Simulation summary

SrCaTi2Pd4Sb4 (I-4) was studied in r²SCAN, where its shear modulus equals 41 GPa and its Young's modulus equals 107 GPa. ordered In0.5Al0.5P (I-42d) was studied in a fit to the RPA's screening (on r2SCAN's bands), where its inverse range of the screening equals 1.21 Å⁻¹. Within HSE06 with spin-orbit coupling, ordered AlSb0.5As0.5 (P-4m2) is found to have a computed band gap of 1.1 eV. Within r2SCAN+U, wolframite-type nickel molybdate is found to have a largest atomic moment of 1.69 μB, a magnetisation of 0.00 T and a lead of parallel spins over the best other order of -10 meV per magnetic atom. In the lab, NiMoO4 (C2/m) shows an ordered moment of 1.45 μB (for Ni, 1.5 K, neutron powder diffraction).